Formula; Symmetry; Functional; Heat of formation [eV atom⁻¹]; lab value
Heusler MnCo₂Si; -; DFT (PBEsol); -0.46; formation enthalpy = -169 kJ/mol, or -0.439 eV per atom (at 298 K, by direct synthesis calorimetry)
AuAl₅S₈; F4̄3m; DFT (r2SCAN); -1.09; -